Computed values

1. ordered NiGe0.5Si0.5 (P4/mmm, No. 123): MACE-MPA-0 (machine-learned potential) volume per atom 13 A^3/atom
2. α-anhydrous magnesium sulfate: PBE volume per atom 11 A^3/atom [experiment: volume = 10.96 Å³/atom (4 K, diffraction)]
3. CuPtW6 (Pm-3, No. 200): EAM (force field) volume per atom 16 A^3/atom
4. Ga4AlPAs4 (Cm, No. 8): GFN1-xTB (tight binding) volume per atom 23 A^3/atom
5. Mg6ZnO7 (R-3m): SevenNet-0 (machine-learned potential) volume per atom 10 A^3/atom
6. cubic perovskite lead metastannate: MACE-MPA-0 (machine-learned potential) volume per atom 14 A^3/atom [experiment: PbSnO3 (Fd-3m): volume = 15.39 Å³/atom (diffraction)]
7. InNi2Sb (P2_1, No. 4), P = 16 GPa: PBE volume per atom 15 A^3/atom
8. Al2AgCuSc4 (P4/mmm, No. 123): MACE-MPA-0 (machine-learned potential) volume per atom 19 A^3/atom
9. GaIn3Te3Se (Immm, No. 71), ε_[100] = +2.4%, uniaxial: PET-OMAD-S (machine-learned potential) volume per atom 27 A^3/atom
10. K2NiF4-type ZrBa2S4, +0.5% (001) biaxial strain: LDA volume per atom 27 A^3/atom
11. BaCaYNbO6 (F-43m): MACE-MPA-0 (machine-learned potential) volume per atom 15 A^3/atom
12. 3C-barium ruthenium trioxide: PBE volume per atom 13 A^3/atom [experiment: BaRuO3 (R-3m): volume = 13.78 Å³/atom (diffraction)]
13. MnCoLi2F7 (C2/m, No. 12): PBE+U volume per atom 12 A^3/atom
14. rock-salt SnSe (Fm-3m), -0.75% biaxial strain in the (001) plane: rev-vdW-DF2 volume per atom 27 A^3/atom [experiment: unstrained SnSe (Fm-3m): volume = 27.27 Å³/atom (diffraction)]
15. simple cubic elemental bismuth: r2SCAN+rVV10 volume per atom 34 A^3/atom [experiment: Bi (R-3m): volume = 35.39 Å³/atom (diffraction)]
16. LaBrCl2 (Pm, No. 6), ε_[100] = +1.5%, uniaxial: SevenNet-0 (machine-learned potential) volume per atom 29 A^3/atom
17. CaTiO3 (calcium titanium trioxide) (R3m, No. 160): PBEsol+U volume per atom 12 A^3/atom [experiment: CaTiO3 (Pnma): volume = 11.17 Å³/atom (298 K, diffraction)]
18. ordered Ba0.75Ca0.25 (Pm-3m, No. 221): PBEsol volume per atom 48 A^3/atom
19. ordered MoS0.25Se1.75 (P3m1, No. 156), +0.5% (0001) biaxial strain: PBE+D3(BJ) volume per atom 20 A^3/atom
20. Bi2Se3 (dibismuth triselenide) (Pnma, No. 62): PET-OMat-S+D3(BJ) (machine-learned potential) volume per atom 27 A^3/atom [experiment: volume = 28.11 Å³/atom (diffraction)]
21. monoclinic zirconium(IV) oxide, -1% (001) biaxial strain: PBEsol volume per atom 12 A^3/atom [experiment: unstrained ZrO2 (P21/c): volume = 11.88 Å³/atom (diffraction)]
22. AlB3N4 (Imm2, No. 44), P = 1 GPa: PET-OMAD-S+D3(BJ) (machine-learned potential) volume per atom 10 A^3/atom
23. zinc-blende ZnS (F-43m, No. 216): PBE+D3 volume per atom 20 A^3/atom [experiment: volume = 19.09 Å³/atom (diffraction)]
24. Al2O3 (R3m): PBE+D3(BJ) volume per atom 9 A^3/atom [experiment: Al2O3 (R-3c): volume = 8.48 Å³/atom (diffraction)]
25. Mo3TaN4 (P-3m1, No. 164): PBE volume per atom 10 A^3/atom
26. Li3PS4 (I-42m): BLYP+D3(BJ) volume per atom 18 A^3/atom
27. cubic perovskite KSnI3 (Pm-3m), at 8 GPa: LDA volume per atom 35 A^3/atom
28. TiMo4Te6Se4 (P3m1): rev-vdW-DF2 volume per atom 23 A^3/atom
29. CsCl-type LaMg: MACE-MPA-0 (machine-learned potential) volume per atom 31 A^3/atom [experiment: volume = 31.29 Å³/atom (diffraction)]
30. Gd2Pd7P4 (Pmn21): PBE+U volume per atom 17 A^3/atom
31. ordered InP0.75As0.25 (R3m, No. 160): PET-OMAD-S (machine-learned potential) volume per atom 26 A^3/atom
32. wurtzite cadmium(II) selenide: PBE volume per atom 30 A^3/atom [experiment: volume = 28.05 Å³/atom (diffraction)]